DFT results

Crystal & Symmetry & System & Theory & Remark & Top optical phonon [cm-1] & measured \\
\hline
8H-ZnS & #186 & +4.5% strain applied along the [0001] axis & DFT (PBE) & without LO-TO splitting & 308 & unstrained ZnS (F-43m): highest zone-centre phonon = 277.5 cm⁻¹ (16 K, Raman scattering) \\
rocksalt CeO & - & - & PET-OMat-S (machine-learned potential) & without LO-TO splitting & 374 & - \\
ordered Ta0.25Nb0.75As0.5P0.5 & #25 & - & DFT (r2SCAN) & without LO-TO splitting & 378 & - \\
MgGeN2 & #166 & biaxially strained by -2% in the (0001) plane & DFT (PBEsol) & without LO-TO splitting & 700 & - \\
ordered Hf0.5Zr0.5C & #166 & biaxially strained by +2% in the (0001) plane & DFT (PBE) & without LO-TO splitting & 655 & - \\
Zn2SSe & P3m1 & - & DFT (LDA) & without LO-TO splitting & 361 & - \\
NiRu & #123 & - & SevenNet-l3i5 (machine-learned potential) & without LO-TO splitting & 233 & - \\
Mg2Pb & Fm-3m & -3% uniaxial strain along [001] & DFT (PBEsol) & without LO-TO splitting & 225 & - \\